| Formula | Space group | Case | Functional | Remark | Result | observed |
|---|---|---|---|---|---|---|
| Ag6ZnGa | #187 | at a pressure of 6 GPa | PBEsol+SOC | doubtful: the k-mesh, or the interpolation on it, may be too coarse | density of states N(E) averaged over approximately EF ± 0.2 eV 0.280 states/eV per atom | - |
| wurtzite InAs | - | uniaxial [0001] strain of +3%, laterally clamped | r2SCAN meta-GGA | - | theoretical energy band gap 0.0 eV | InAs (wurtzite, P63mc): band gap 0.44 eV (nanostructure, 300 K, polarized photocurrent spectroscopy) |
| Na3TaSeTe3 | #160 | - | DFT-LDA | - | theoretical energy band gap 0.8 eV | - |
| Co4Ni3Cu | #10 | uniaxial [010] strain of +2%, laterally clamped | SevenNet-l3i5 (machine-learned potential) | - | total energy per atom referenced to zero strain 4.904 meV atom⁻¹; uniaxial stress (tension positive) 7.022 GPa | - |
| Ca3N2 | #164 | - | r2SCAN+D3(BJ)-ATM | - | heat of formation -0.9 eV per atom | Ca3N2 (hexagonal): formation enthalpy -432 kJ/mol, or -0.895 eV/atom |
| hexagonal LiO | #194 | (10-10)-plane biaxial strain: -4.5% | AM05 | doubtful | direction-averaged hole mass mh (harmonic mean) 1.771 m_0 | - |
| Nb3Co4Ge2Si2 | #71 | - | r2SCAN meta-GGA | - | elastic-constant Debye temperature TD 536.6 K | - |
| InAu2Sb | #2 | - | r2SCAN meta-GGA | - | volume 22 Å3/atom | - |